Ru3Ta2Zn (P4/mmm, #123), neutral point defect Vac_Ru, Wyckoff 1c, x = 0.5, y = 0.5, z = 0, ruthenium-rich
functional: DFT (r2SCAN)
formation enthalpy: 1.8 eV

SrZr4(PO4)6 (R-3), interstitial Sr, in the growth that favours it most
functional: r2SCAN with HSE06 band edges
remark: further charges may be stable
midgap formation energy: -1.01 eV

LaBN2 (P-1)
functional: DFT (r2SCAN)
V/N: 13 Å³ per atom
measured: volume 12.64 Å³/atom (diffraction)

Bi2Pd3S2(211) surface (I213, #199), terminated by Pd over S, Bi and Pd and, on the other side, terminated by S over PdBi, Pd, Pd and Pd
functional: DFT (r2SCAN)
average surface formation energy: 0.69 J/m²
average tensile surface stress (τ_11 + τ_22)/2: 0.6 N/m

ordered Mg0.5Zn0.5Te (P-4m2, #115), point defect F_Te, at the allowed chemical potentials that minimize its formation energy
functional: r2SCAN+rVV10 with HSE06 band edges
midgap formation energy: 1.57 eV

In2O3 (indium oxide) (Pbcn, #60), (100) facet, terminated by O over In, from the bulk band edges
functional: hybrid DFT (HSE06)
ionization energy: 7.0 eV
measured: In2O3 (Ia-3): ionisation energy 8.15 eV

As2O6Pb (P-31m, #162), point defect Vac_O, at the allowed chemical potentials that minimize its formation energy
functional: r2SCAN with HSE06 band edges
remark: further charges may be stable
midgap formation energy: 2.22 eV

CuInMg2S4 (I-42m, #121), hole self-trapping
functional: DFT (r2SCAN)
energy gain of the trapped state over the delocalized state: 0.06 eV

BaCoTeO6 (C2), (001) surface, ending in half a plane of Ba over 3 O
functional: r2SCAN+U
surface energy per unit area: 0.9 J/m²

double perovskite CrNbO6Sr2(110) surface, terminated by half a layer of O over Sr2CrNbO2, from the bulk band edges
functional: hybrid DFT (HSE06)
ionization energy: 6.6 eV

Ir2NaP2 (I4/mmm, #139), neutral point defect Vac_P, P-rich regime
functional: DFT (r2SCAN)
energy of formation with atoms fixed at their unrelaxed positions: 2.16 eV
ΔM_net: 0.0 Bohr magnetons

monoclinic Ge2LaPt2(001) surface (P21/c, #14), terminated by Pt over LaPtGe
functional: DFT (r2SCAN)
tensile surface stress τ averaged over in-plane directions: 2.4 N/m

BaZrN2 (P4/nmm), (100) surface, ending in BaZrN2 over BaZrN2
functional: DFT (r2SCAN)
surface energy per unit area: 1.1 J/m²

GaSr2Te5Y(100) surface (Cmc21, #36), terminated by GaSr2Te5Y over GaSr2Te5Y, from the bulk band edges
functional: r2SCAN+rVV10
electron affinity (EA): 4.1 eV

U2Mo3Si4 (P21/c), (100) surface, ending in Si over U
functional: DFT (r2SCAN)
surface energy per unit area: 1.7 J/m²

CaxSr1−xO (x = 0.892) (Fm-3m, #225), substitutionally disordered alloy
functional: DFT (r2SCAN)
alloy mixing energy E_mix: 13.5 meV per atom
Ω (regular solution model): 0.280 eV per shared site
volumetric mass density: 3.59 g/cm3
volume in excess of the Vegard's law prediction: 0.2 %

hexagonal lanthanum oxide (P-3m1, #164), point defect O_i
functional: PBE0
remark: the host may rearrange around O_i(+2)
metastable (+2/+1) double donor level above the valence band: 1.49 eV

orthorhombic perovskite calcium zirconate, point defect Fe_Zr
functional: hybrid DFT (HSE06)
no-phonon line energy for hole trapping by the defect in charge state -2: 3.81 eV
reorganisation energy λ for hole capture by a centre of charge -2: 1.13 eV
avg. phonon energy (h⁺ capture at q = -2): 77 meV
lower bound to the Huang-Rhys S factor for hole capture at a centre in charge state -2: 14.7
ΔE_b (classical, nonradiative hole capture, q = -2): 1.60 eV
luminescence band maximum for radiative capture of a hole by the defect with charge -2: 2.68 eV

Mg2Sb2Sr (P-3m1, #164), point defect Al_Mg, at the allowed chemical potentials that minimize its formation energy
functional: r2SCAN+rVV10 with HSE06 band edges
formation energy in the +1 charge state with the Fermi level at the valence band maximum: -0.49 eV
formation energy in the 0 charge state with the Fermi level at the valence band maximum: 0.98 eV

BaCuLaTe3(101) surface (Pnma, #62), terminated by Cu over Te and Te
functional: r2SCAN+rVV10
filled surface-state position with respect to the VB maximum: 0.37 eV
tensile surface stress τ averaged over in-plane directions: 0.6 N/m

Cu2In2Se3S (C2), Cu on In's site
functional: hybrid DFT (HSE06)
(-1/-2) double acceptor level above the valence band: 0.71 eV
(-1/-2) double acceptor level below the conduction band: 0.17 eV

wurtzite-derived N3PZn2(010) surface, terminated by N over Zn2P, from the bulk band edges
functional: hybrid DFT (HSE06)
electron affinity (EA): 2.0 eV

CuIn2PS2(001) surface (I-4m2, #119), terminated by half a layer of Cu over S
functional: DFT (r2SCAN)
Δz of surface Cu (positive away from the slab center): -1.04 Å

bulk 2H-molybdenum disulfide, Fe_i migration, q=0, unpaired electrons: 2
functional: RPA+ on HSE06's orbitals
remark: By the program's test, r2SCAN's top is a crossing of two electronic states, and not a smooth saddle; In r2SCAN, at the highest saddle, 1.0 electrons are in levels that lie above the host's conduction edge or under 0.15 eV below it, so they may be the host's, and the defect may not hold this charge there; In earlier runs, with structures that HSE06 relaxed itself, its barrier was 0.41 eV, so r2SCAN's may not suit this or the later methods; HSE06's gap at that k-point is only 0.38 eV in one structure, and the RPA is unsure at small gaps; The program warned of gap_may_close; this method missed its lab check
migration barrier in the (0 0 1) plane: 0.37 eV